DFT results

Crystal; Space group; System; Theory; Remark; Result; lab value
zinc-blende gallium(III) phosphide; F-43m, No. 216; biaxial ε∥ = +1.5%, (001) plane; DFT (PBEsol); -; volume 20 Å³/atom; unstrained GaP (F-43m): volume = 20.24 Å³/atom (diffraction)
rhombohedral InAlN2; R3m, No. 160; -; DFT (PBEsol); -; calculated smallest direct gap 0.803 eV; Al0.5In0.5N (alloy, wurtzite, P63mc): optical gap = 2.56 eV (film, sputtered on sapphire, degenerate n-type 10^20-10^21 cm-3, Burstein-Moss shifted)
cubic cesium sodium bismuth chloride; Fm-3m, No. 225; lattice fixed to that of Cs2AgBiCl6; r2SCAN meta-GGA; -; calculated band gap 4.2 eV; unstrained Cs2NaBiCl6 (Fm-3m): optical gap = 3.42 eV (UV-vis absorption)
orthorhombic NbTi3N4; Cmmm, No. 65; -; DFT (PBE); -; energy of formation -1.8 eV/atom; -
zinc-blende indium(III) phosphide; -; uniaxially strained by -0.75% along [001]; DFT (PBEsol); -; "density 4.776 g/cm³; mean distance to the nearest neighbour 2.544 Å; shortest distance from In to its first shell of neighbours 2.544 Å; longest distance from In to its first shell of neighbours 2.544 Å; mean transverse strain 0.272 %"; unstrained InP (F-43m): density = 4.8 g/cm³ (given as specific gravity)
antiperovskite Ca3NBi; Pm-3m, No. 221; -; DFT (PBEsol); without LO-TO splitting; top optical phonon 303 cm-1; -
rhombohedral TiTaGe2; R-3m, No. 166; -; r2SCAN meta-GGA; without LO-TO splitting; top optical phonon 276 cm-1; -
SrMg2N2; P-3m1; -; DFT-LDA; -; calculated band gap 1.8 eV; -
hexagonal TiWN2; P-6m2, No. 187; -; DFT-LDA; -; "density of states within about 0.2 eV of the Fermi level 0.236 states/eV per atom; mean Fermi velocity 2.397 10⁵ m/s"; -
tetragonal Ta3Ru2Ga; P4/mmm, No. 123; -; r2SCAN meta-GGA; -; "density of states within about 0.2 eV of the Fermi level 0.561 states/eV per atom; shear modulus (Hill average) 78.55 GPa; Young's modulus (Hill average) 209.0 GPa; elastic constant C11 417.2 GPa; elastic constant C12 111.0 GPa; elastic constant C13 134.0 GPa"; -
chalcopyrite zinc tin arsenide; I-42d, No. 122; -; DFT (PBEsol); -; "elastic constant C44 42.16 GPa; Poisson's ratio (Hill average) 0.277; longitudinal speed of sound in a polycrystal 4.328 km/s; transverse speed of sound in a polycrystal 2.405 km/s; elastic Debye temperature 272.5 K"; transverse speed of sound = 2.49 km/s, Debye temperature = 271 K (chalcopyrite, calorimetric, 0 K value, low-temperature specific heat)
fluorite-type strontium chloride; Fm-3m, No. 225; -; r2SCAN meta-GGA; -; mean electron mass 0.40 m_e; -
zinc-blende ZnSe; -; external pressure of 0.5 GPa; DFT (PBE); -; mean electron mass 0.09 m_e; ZnSe (F-43m) at ambient pressure: electron mass = 0.13 m_e
rock-salt KBr; Fm-3m; -; DFT-LDA; -; "Poisson's ratio (Hill average) 0.295; longitudinal speed of sound in a polycrystal 3.309 km/s; transverse speed of sound in a polycrystal 1.784 km/s; elastic Debye temperature 186.2 K"; Poisson's ratio = 0.276 (rock salt, single crystal, 300 K, Hill average of single-crystal constants, ultrasonic pulse), longitudinal speed of sound = 3.075 km/s (isotropic speed), transverse speed of sound = 1.696 km/s (rock salt, single crystal, 300 K, Hill average of single-crystal constants, ultrasonic pulse), Debye temperature = 174 K (calorimetric, limit T to 0 K)
SrCd2As2; P-3m1; -; GW (G₀W₀@PBE); -; calculated band gap 0.7 eV; -
antifluorite Li2Se; Fm-3m; -2% biaxial strain in the (111) plane; DFT (PBEsol); without LO-TO splitting; top optical phonon 372 cm-1; -